First-principles data

B20 RuGe in P2₁3; GGA-PBE; lowest zone-centre optic mode frequency (negative when imaginary) 114.0 cm^-1
WMoC₂ in Pmm2, +3.38% shear strain between [100] and [010]; r²SCAN; density of states within about 0.2 eV of the Fermi energy 0.175 states/eV per atom; mean magnitude of the group velocity on the Fermi surface 5.061 10⁵ m/s; E(ε) − E(0) 10.76 meV/atom; shear component of the stress tensor 9.758 GPa
potassium tetrafluorogallate in I4̄m2; GGA-PBEsol; calculated electronic band gap 5.03 eV
BaCr₂B₂O₇ in C2; r²SCAN; maximum site-projected spin moment 2.730 μB
CoNiAl₂ in P2/m; GGA-PBE; calculated electronic band gap 0.00 eV
Cd3ZnTe4 in P3m1; GGA-PBE; harmonic average of the effective mass of holes over crystal directions 0.163 m_e; modulus of rigidity (Hill average) 14.40 GPa; E_VRH 38.19 GPa; c11 55.53 GPa; c12 28.65 GPa
MgTe in P63/mmc; LDA; a-axis length 4.817 angstrom; lattice parameter c 6.071 angstrom; volumetric mass density 4.136 g/cc; mean nearest-neighbour (NN) spacing 2.781 angstrom; minimum distance from Mg to its nearest neighbors 2.781 angstrom; maximum distance from Mg to its first-shell neighbors 3.035 angstrom; vs experimental value: MgTe (wurtzite, P63mc): density = 3.86 g/cm³ (calculated density)
LiBiO3 in C2/m; GGA-PBEsol (remark: doubtful); harmonic average of the effective mass of holes over crystal directions 1.617 m_e
Li₄MoCrO₈ in Amm2, -0.8% uniaxial strain along [010]; GGA-PBE; calculated minimum direct band gap 2.776 eV
MgCdHg₂Te₄ in Pmm2; r²SCAN; maximum distance from Hg to its first-shell neighbors 2.854 angstrom
Ti3MoS2Se6 in P3m1; GGA-PBEsol; density of states within about 0.4 eV of the Fermi energy 0.339 states/eV per atom
ZrSeTe, isolated sheet; HSE06; calculated minimum direct band gap 1.389 eV
Ca2AsCl in P3m1; GGA-PBEsol; modulus of rigidity (Hill average) 10.50 GPa; E_VRH 28.72 GPa; c11 61.79 GPa; c12 21.43 GPa; c13 23.18 GPa
RbLiTaNbO₆ in R3m; MACE-MPA-0 (machine-learned potential); E_form -2.64 eV per atom
barium metatitanate in Amm2; rigid-ion Morse (force field) (remark: doubtful); cell volume per atom 12.8 Å³/atom; vs experimental value: volume = 12.85 Å³/atom (diffraction)
Cd3HgS2Se2 in Pmm2; PET-OMat-S (machine-learned potential); modulus of rigidity (Hill average) 15.86 GPa; E_VRH 42.83 GPa
SnZrSi₂O₈ in Amm2, at 1.5 GPa; HSE06@PBE; calculated electronic band gap 4.57 eV
Mn₂SSe in P3m1; PW91 (remark: not the ground state); net magnetization 2.47 μ_B/atom
V₃Mn₃Sn₂ in Pm, at 5 GPa; GGA-PBEsol; maximum distance from V to its first-shell neighbors 3.084 angstrom; change in cell volume -3.287 %
Rb₃Na₂Br₅ in I4/mmm; GGA-PBE; lowest zone-centre optic mode frequency (negative when imaginary) -50.91 cm^-1; average high-frequency dielectric constant 2.579
GaAlO3 in Cm, +1% biaxial strain in the (100) plane; SevenNet-l3i5 (machine-learned potential); E(ε) − E(0) 1.644 meV/atom; mean in-plane stress (negative in compression) 2.541 GPa
In3GaSe3S, sheet, +0.75% biaxial strain in its plane; LDA (remark: doubtful); harmonic average of the effective mass of holes over crystal directions 2.869 m_e
TaVH in Cm, +0.5% biaxial strain in the (001) plane; MACE-MPA-0 (machine-learned potential); cell volume per atom 11.5 Å³/atom
hexagonal boron nitride, at 1.5 GPa; LDA (VWN) (remark: doubtful); harmonic average of the effective mass of holes over crystal directions 0.880 m_e
TiTaCo₈Cu₂ in R3m, -3% uniaxial strain along [0001]; r²SCAN (remark: doubtful); net magnetization 0.85 μ_B/atom
Sn₃Si in P4̄m2; RPBE; cell volume per atom 32.9 Å³/atom
Ge₇S₃Se₄ in R3m, R3m order with 43% unlike pairs; GGA-PBE; relative energy taking the R3m atomic ordering with 29% unlike-species pairs as zero -0.051 meV/atom
platinum(IV) selenide, isolated sheet, +1.2% biaxial strain in its plane; HSE06 (remark: doubtful: the k-points may have missed a band edge, or a crossing of bands); calculated electronic band gap 1.94 eV
Cu3Sn in Pm-3m, on the lattice of Pt3Sn; GGA-PBE; calculated electronic band gap 0.00 eV; vs experimental value: unstrained Cu3Sn (Cmcm): band gap = 0 eV (metallic, no gap)
BaSrZrTiO6 in Pmm2; GGA-PBEsol (remark: without LO-TO splitting); highest Γ-point phonon frequency 777 cm^-1
Ir2Ni6GeSi7 in Pm, +0.5% biaxial strain in the (001) plane; r²SCAN; density of states within about 0.4 eV of the Fermi energy 0.254 states/eV per atom; E(ε) − E(0) 0.618 meV/atom; mean in-plane stress (negative in compression) 1.509 GPa
Cd₄S₂TeSe in Amm2; r²SCAN; harmonic average of the effective mass of holes over crystal directions 0.268 m_e; relative energy taking the Pm atomic ordering with 46% unlike-species pairs as zero 13.92 meV/atom